Simulation summary

formula & symmetry & system & observed & theory & remark & result \\
\hline
orthorhombic Sr$_3$PrMn$_4$O$_{12}$ & Amm2, no. 38 & - & - & PBE+U & - & lattice parameter along the a axis 7.726 angstrom; b-axis lattice constant 7.708 angstrom; cell length c 7.886 angstrom \\
cubic MnAl & Pm$\bar{3}$m, no. 221 & - & - & DFT (PBE) & not the ground state; doubtful & DOS near E$_F$ (about ±0.4 eV) 1.728 states/eV per atom \\
monoclinic SnMoSe$_4$ & P2$_1$/m, no. 11 & +1.5% shear deformation between [010] and [100] & - & PBE+D3(BJ) & - & calculated E$_g$ 0.00 eV \\
orthorhombic AuLaSSe & Amm2, no. 38 & pressure: 1 GPa & - & DFT (PBE) & - & DOS near E$_F$ (about ±0.2 eV) 0.209 states/eV per atom; mean Fermi velocity ⟨v$_F$⟩ 9.038 10⁵ m/s \\
monoclinic Ga$_5$InN$_6$ & P2/m, no. 10 & - & - & GW (G₀W₀@PBE) & - & calculated E$_g$ 1.14 eV \\
AgBP2S6 & - & sheet, -1.5% biaxial strain in its plane & - & PBEsol+D3 & doubtful: it relaxed to a cell whose proportions differ from the given one's by over 8% & electron affinity 4.13 eV \\
trigonal H$_2$CdO$_2$ & P$\bar{3}$m1, no. 164 & -0.5% biaxial strain parallel to (0001) & H2CdO2 (P-3m1): band gap = 4.45 eV (nanostructure, 40 nm, optical absorption) & DFT-LDA & - & calculated E$_g$ 1.50 eV \\
CdI2-type PtSe$_2$ & - & - & - & r²SCAN+rVV10 & doubtful: it relaxed to a cell whose proportions differ from the given one's by over 8% & DOS near E$_F$ (about ±0.2 eV) 0.106 states/eV per atom \\